monoclinic BaYLiTe3 (P21/m) was studied in WC, where its calculated band gap equals 0.85 eV.

Within SCAN+rVV10, orthorhombic In3B3N4As2 (Amm2) is found to have a calculated band gap of 0.00 eV.

Within HSE06+D3, CIF3 (Cmc21) (+0.75% biaxial strain in the (010) plane) is found to have a calculated band gap of 4.76 eV.

Within HSE12, triclinic C4N5Se3 (P-1) (under 4.5 GPa) is found to have a calculated band gap of 0.00 eV.

Within HSE06, monoclinic Y2SnTe4 (Cm) (under 1.5 GPa) is found to have a calculated band gap of 0.95 eV.

orthorhombic GaTaO4 (gallium orthotantalate) (Immm) was studied in HSE06, where its calculated band gap equals 3.82 eV. In experiments on GaTaO4 (P2/c), the band gap is 4.61 eV (powder, diffuse reflectance).

Within r²SCAN, tetragonal Sc2MnGa (P4/mmm) is found to have a calculated band gap of 0.00 eV.

Within PBEsol, triclinic Si3Ge5O16 (P1) is found to have a calculated band gap of 3.79 eV.

Within BEEF-vdW, tetragonal Ba5AuZn4 (P4/mmm) (-1.5% [100] uniaxial strain) is found to have a calculated band gap of 0.00 eV.

Within HSE12, BaGeV2O8 (P-3m1) is found to have a calculated band gap of 5.06 eV.

monoclinic Cd2Hg2S3Se (Pm) (-0.75% (010) biaxial strain) was studied in HSE06, where its calculated band gap equals 0.97 eV.

TaNbPd4 (Cmmm) (-2% biaxial strain in the (001) plane) was studied in HSE06, where its calculated band gap equals 0.00 eV.